Calculated properties

crystal & symmetry & system & theory & remark & result & observed \\
\hline
Si$_5$C$_3$Ge$_2$ & Imm2, #44 & (001) in-plane biaxial strain of +3% & DFT-PBEsol & - & D(E) averaged from about 0.2 eV below to about 0.2 eV above E$_F$ 0.142 states/eV per atom; E$_{strain}$ 16.86 meV/atom; mean in-plane stress (negative in compression) 6.614 GPa & - \\
YRu$_3$GaBi & P$\bar{6}$m2, #187 & - & WC & - & D(E) averaged from about 0.2 eV below to about 0.2 eV above E$_F$ 1.151 states/eV per atom; maximum local spin moment 0.000 μ_B & - \\
TiBiFe2O6 & No. 146 & +1% biaxial strain in the (0001) plane & DFT-PBEsol & - & D(E) averaged from about 0.2 eV below to about 0.2 eV above E$_F$ 0.777 states/eV per atom; maximum local spin moment 3.546 μ_B; E$_{strain}$ 1.656 meV/atom; mean in-plane stress (negative in compression) 2.513 GPa & - \\
TiMoSi2 & Pmmm & - & DFT-PBE & - & D(E) averaged from about 0.2 eV below to about 0.2 eV above E$_F$ 0.566 states/eV per atom; Fermi velocity averaged over the Fermi surface 4.778 10⁵ m/s & - \\
MoNbS$_3$Se & Pm, #6 & - & DFT-PBEsol & - & D(E) averaged from about 0.2 eV below to about 0.2 eV above E$_F$ 0.488 states/eV per atom & - \\
NiAs-type NiTe & P6$_3$/mmc, #194 & (0001) in-plane biaxial strain of +1% & DFT-PBEsol & - & D(E) averaged from about 0.2 eV below to about 0.2 eV above E$_F$ 0.614 states/eV per atom; Fermi velocity averaged over the Fermi surface 4.867 10⁵ m/s; E$_{strain}$ 2.295 meV/atom; mean in-plane stress (negative in compression) 1.992 GPa & - \\
B31 NiSi & - & at a pressure of 20 GPa & DFT (r2SCAN) & - & D(E) averaged from about 0.2 eV below to about 0.2 eV above E$_F$ 0.215 states/eV per atom & - \\
Cu3Al & Pmmn & -3% biaxial strain in the (001) plane & rSCAN & - & D(E) averaged from about 0.2 eV below to about 0.2 eV above E$_F$ 0.270 states/eV per atom & - \\
half-Heusler MnPtSn & - & - & DFT-PBEsol & - & D(E) averaged from about 0.2 eV below to about 0.2 eV above E$_F$ 0.616 states/eV per atom; Fermi velocity averaged over the Fermi surface 5.118 10⁵ m/s; spin polarization near the Fermi level -19.67 %; maximum local spin moment 3.591 μ_B & ordered moment 3.52 μB (cubic half-Heusler, for Mn, 2 K, powder neutron diffraction) \\
Cs$_2$AuTlI$_6$ & P4/mmm, #123 & at a pressure of 4 GPa & DFT (LDA) & doubtful & D(E) averaged from about 0.2 eV below to about 0.2 eV above E$_F$ 0.193 states/eV per atom & - \\
MnFe$_2$ & P$\bar{3}$m1, #164 & (0001) in-plane biaxial strain of -1% & DFT (r2SCAN) & - & D(E) averaged from about 0.2 eV below to about 0.2 eV above E$_F$ 0.821 states/eV per atom; spin polarization near the Fermi level 48.65 %; maximum local spin moment 2.438 μ_B & - \\
WSi2 & P6/mmm & - & rSCAN & doubtful & D(E) averaged from about 0.2 eV below to about 0.2 eV above E$_F$ 0.410 states/eV per atom & - \\
AlB2-type TaB$_2$ & - & - & DFT-PBE & - & D(E) averaged from about 0.2 eV below to about 0.2 eV above E$_F$ 0.355 states/eV per atom; Fermi velocity averaged over the Fermi surface 8.448 10⁵ m/s & - \\
4H-Ag & P63/mmc & started as P63/mmc & DFT-PBE & - & D(E) averaged from about 0.2 eV below to about 0.2 eV above E$_F$ 0.278 states/eV per atom; Hill-averaged shear modulus G$_H$ 27.90 GPa; Young's modulus (Voigt–Reuss–Hill average) 75.95 GPa; ΔE vs. FCC 3.28 meV/atom; Poisson's ratio (Voigt–Reuss–Hill average) 0.361; longitudinal wave velocity of the polycrystalline aggregate 3.575 km s⁻¹ & Ag (Fm-3m): shear modulus 30.3 GPa (293 K, isotropic aggregate), Young's modulus 75 GPa (annealed), longitudinal speed of sound 3.65 km/s (polycrystal, 295 K); Ag (fcc, Fm-3m): Poisson's ratio 0.38 \\
Cs$_2$AuF$_4$ & I4/mmm, #139 & (001) in-plane biaxial strain of +1.2% & DFT (LDA) & - & D(E) averaged from about 0.2 eV below to about 0.2 eV above E$_F$ 0.342 states/eV per atom & - \\
bcc Cs & - & (111) in-plane biaxial strain of +3% & DFT (r2SCAN) & - & D(E) averaged from about 0.2 eV below to about 0.2 eV above E$_F$ 1.165 states/eV per atom; Fermi velocity averaged over the Fermi surface 5.962 10⁵ m/s & - \\
Sr$_2$Ag$_2$CTe & P$\bar{6}$m2, #187 & - & DFT-PBEsol & doubtful & D(E) averaged from about 0.2 eV below to about 0.2 eV above E$_F$ 0.055 states/eV per atom & - \\
FeSbS$_2$Te$_2$ & P$\bar{6}$m2, #187 & - & DFT-PBEsol & - & D(E) averaged from about 0.2 eV below to about 0.2 eV above E$_F$ 0.652 states/eV per atom; spin polarization near the Fermi level -11.40 %; maximum local spin moment 1.357 μ_B & - \\
YCl & - & two-dimensional structure & PBE+SOC & - & D(E) averaged from about 0.2 eV below to about 0.2 eV above E$_F$ 1.567 states/eV per atom & - \\
Hf$_2$S & P6$_3$/mmc, #194 & - & DFT-PBE & doubtful: the average over energy may be far from the value at the Fermi level itself, and can even change the other way & D(E) averaged from about 0.2 eV below to about 0.2 eV above E$_F$ 0.402 states/eV per atom & - \\
Zr$_2$TlC MAX phase & - & - & revTPSS & - & D(E) averaged from about 0.2 eV below to about 0.2 eV above E$_F$ 0.287 states/eV per atom & - \\
MgAgAs-type LuAuSn & - & - & DFT-PBE & - & D(E) averaged from about 0.2 eV below to about 0.2 eV above E$_F$ 0.078 states/eV per atom & - \\
orthorhombic NiGe & Pnma & +1% uniaxial strain along [010] & DFT-PBE & - & D(E) averaged from about 0.2 eV below to about 0.2 eV above E$_F$ 0.303 states/eV per atom; E$_{strain}$ 0.480 meV/atom; uniaxial tensile stress (negative in compression) 1.053 GPa & - \\
InZn$_3$ & Pmm2, #25 & constrained to the CdZn$_3$ lattice & DFT-PBE & - & D(E) averaged from about 0.2 eV below to about 0.2 eV above E$_F$ 0.360 states/eV per atom; Fermi velocity averaged over the Fermi surface 11.48 10⁵ m/s & - \\